Q: What does HSE12 give for CaSnSe2 (R-3m) (on the lattice of SrSnSe2)?
A: The computed VBM–CBM gap is 1.7 eV.

Q: What does HSE06 give for Pt2Cu5Ni (I4/mmm) (-1% biaxial strain in the (100) plane)?
A: The computed VBM–CBM gap is 0.0 eV.

Experiment gives BP (F-43m) a band gap of 2.0 eV (zinc blende).
Task: estimate the HSE06 result for zinc-blende boron monophosphide.
Answer: computed VBM–CBM gap 2.0 eV

Q: What does HSE06 give for ordered In0.5Ga0.5P0.25Sb0.25As0.5 (Pm, No. 6)?
A: The computed VBM–CBM gap is 0.5 eV.

Q: What does r²SCAN+D3(BJ) give for ordered Ta0.25Nb0.75S2 (R3m, No. 160)?
A: The computed VBM–CBM gap is 0.0 eV.

Task: estimate the TASK result for ordered Ga0.5Al0.5BN2 (Cm, No. 8).
Answer: computed VBM–CBM gap 4.0 eV

Task: estimate the HISS result for ordered SnS0.25Se0.5Te0.25 (P2/m, No. 10).
Answer: computed VBM–CBM gap 0.0 eV

Task: estimate the HSE06 result for ordered AlP0.75Sb0.25 (Amm2, No. 38) (uniaxial strain ∥ [100]: -1%).
Answer: computed VBM–CBM gap 0.8 eV

Q: What does MS1 give for Sr3GeO5 (P-43m, No. 215)?
A: The computed VBM–CBM gap is 2.9 eV.

Task: estimate the HSE06 result for Cu3VSe3Te (R3m, No. 160).
Answer: computed VBM–CBM gap 1.6 eV

Task: estimate the PBEsol+DMFT result for Mn2GaGe (I4mm).
Answer: computed VBM–CBM gap 0.0 eV

Task: estimate the HSE06 result for Ti2TaVC4 (P2/m, No. 10).
Answer: computed VBM–CBM gap 0.0 eV

Task: estimate the CAM-B3LYP result for B2PSb (R3m, No. 160) (uniaxial strain ∥ [0001]: +0.5%).
Answer: computed VBM–CBM gap 4.1 eV

As measured, unstrained WP (Pnma) has a band gap of 0 eV (a metal, no gap).
Task: estimate the HSE06 result for orthorhombic tungsten monophosphide (uniaxial strain ∥ [100]: +1%).
Answer: computed VBM–CBM gap 0.0 eV

Task: estimate the r²SCAN result for Ag6In (C2/m, No. 12).
Answer: computed VBM–CBM gap 0.0 eV

Task: estimate the B3LYP+SOC result for Na8SF6 (R-3) (on the lattice of Ag8SF6).
Answer: computed VBM–CBM gap 4.0 eV

Q: What does HSE06 give for Li2GeSe3 (Imm2, No. 44) (+2% (001) biaxial strain)?
A: The computed VBM–CBM gap is 1.5 eV.

Measurements on In0.75Al0.25P (alloy, P63mc) find a band gap of 2.05 eV (nanostructure, 300 K, cathodoluminescence).
Task: estimate the HSE06 result for ordered In0.75Al0.25P (R3m, No. 160).
Answer: computed VBM–CBM gap 1.9 eV

Q: What does HSE06 give for Ga2SSe2 (I41md)?
A: The computed VBM–CBM gap is 2.8 eV.

Q: What does r²SCANh give for CuC4N2H4Cl2 (C2/m) (at 1.5 GPa)?
A: The computed VBM–CBM gap is 2.3 eV.

In the lab, SrTiN2 (P4/nmm) shows a band gap of 1.63 eV (polycrystal, optical absorption edge).
Q: What does HISS give for SrTiN2 (I-42d, No. 122)?
A: The computed VBM–CBM gap is 4.1 eV.

Q: What does LDA give for rubidium hexachlorozirconate (Rb2ZrCl6) (R-3, No. 148)?
A: The computed VBM–CBM gap is 3.3 eV.

Task: estimate the GGA-PBEsol result for Cs3F2Br (P-3m1, No. 164) (in the unit cell of Cs3F2Cl).
Answer: computed VBM–CBM gap 4.4 eV

Task: estimate the LDA result for SrCa2As2 (P-3m1, No. 164) (in the unit cell of SrCa2P2).
Answer: computed VBM–CBM gap 1.5 eV